Ba2CoWO6 (Fm-3m), +0.75% biaxial strain in the (001) plane by PBEsol => mass density 7.847 g/cm3, mean distance to the closest neighbouring atom 2.128 Å, d_min(Ba–first shell) 2.835 Å, maximum distance from Ba to its first-shell neighbors 2.858 Å, (001) out-of-plane strain -0.876 %
Au1 In8 Pd1 (C222) by PBE => mass density 8.080 g/cm3, mean distance to the closest neighbouring atom 2.822 Å, unit-cell parameter a 6.471 Å, b lattice parameter 11.95 Å, cell parameter along the c axis 6.493 Å, ⟨d_NN⟩ (Pd site, 8-fold coordination) 2.815 Å
Si8 Ti1 W3 (Immm) by r2SCAN => mass density 8.427 g/cm3, mean distance to the closest neighbouring atom 2.606 Å, unit-cell parameter a 4.541 Å, b lattice parameter 7.872 Å, cell parameter along the c axis 9.084 Å, ⟨d_NN⟩ (Ti site, 10-fold coordination) 2.610 Å
tetragonal strontium zirconate (I4/mcm) by PBE => mass density 5.303 g/cm3, mean distance to the closest neighbouring atom 2.210 Å, unit-cell parameter a 5.815 Å, cell parameter along the c axis 8.403 Å, ⟨d_NN⟩ (Sr site, 12-fold coordination) 2.942 Å [measured: density 5.3 g/cm³ (tetragonal perovskite, 1173 K, theoretical density), a = 5.85, c = 8.295 Å (tetragonal, high-temperature form, above 900 C)]
B1 Li1 O4 Si1 (I4̄) by PBE => mass density 2.681 g/cm3, mean distance to the closest neighbouring atom 1.585 Å, unit-cell parameter a 4.441 Å, cell parameter along the c axis 6.899 Å, ⟨d_NN⟩ (Si site, 4-fold coordination) 1.646 Å [measured: a = 4.379, c = 6.778 Å (diffraction)]
body-centered cubic vanadium by PBE => mass density 6.281 g/cm3, mean distance to the closest neighbouring atom 2.596 Å, unit-cell parameter a 2.998 Å, ⟨d_NN⟩ (V site, 8-fold coordination) 2.596 Å [measured: density 6110 kg/m³ (bcc, 292 K), a = 3.04 Å (cubic)]
B1 In1 N2 (P3m1) by rev-vdW-DF2 => mass density 6.047 g/cm3, mean distance to the closest neighbouring atom 1.865 Å, unit-cell parameter a 2.866 Å, cell parameter along the c axis 17.79 Å
CuFeRh2F12 (P-1) by PBE => mass density 4.456 g/cm3, mean distance to the closest neighbouring atom 1.956 Å, unit-cell parameter a 5.118 Å, b lattice parameter 5.426 Å, cell parameter along the c axis 8.848 Å, ⟨d_NN⟩ (Rh site, 6-fold coordination) 1.966 Å